SevenNet-0 (machine-learned potential) predicts that tetragonal TiH2 (remark: doubtful: it relaxed to a cell whose proportions differ from the given one's by over 8%) has a volume of 7.2 Å³/atom. Experiment gives it a volume of 7.25 Å³/atom (diffraction). PBE0@PBE gives the magnesium cadmium zinc selenide Mg2CdZnSe4 (#6) ([100] axis strained by +2%, remaining dimensions unchanged) a calculated band gap of 3.00 eV. DFT (PBEsol) predicts that the zirconium niobium nitride ZrNbN2 (#123) has a lattice constant a of 3.152 Å, a lattice constant c of 4.455 Å, a density of 7.961 g/cm³ and a mean distance to the nearest neighbour of 2.227 Å. LAK gives Ni3Ag (Fm-3m) a density of states within about 0.2 eV of the Fermi level of 0.955 states/eV per atom, a mean Fermi velocity of 2.806 10⁵ m/s, a spin polarisation near the Fermi level of -72.25 % and a largest spin moment on one atom of 0.842 μB. DFT (LDA) gives Sb2IrCoO6 (P4mm) a density of states within about 0.2 eV of the Fermi level of 0.727 states/eV per atom, a spin polarisation near the Fermi level of -44.26 % and a largest spin moment on one atom of 2.117 μB. DFT (PBE) gives Fe2CoNi intermetallic (#139) a magnetic moment of 1.83 μB/atom. DFT (PBE) predicts that the magnesium cadmium zinc oxide Mg2CdZnO4 (#8) has an electron effective mass of 0.24 m_e. DFT (PBEsol) predicts that the hafnium selenide HfSe2 (#141) has a volume of 25.2 Å³/atom.